How well do first-principles methods describe MgBe2As2 (P-3m1)?

Lattice constant a: lab: 3.781 Å (Guinier powder X-ray diffraction) | calculated: HSE06 3.769 Å; PBEsol 3.767 Å; r²SCAN 3.779 Å; LDA 3.736 Å
Lattice constant c: lab: 6.436 Å (Guinier X-ray powder diffraction) | calculated: PBEsol 6.397 Å; r²SCAN 6.415 Å; HSE06 6.408 Å; LDA 6.341 Å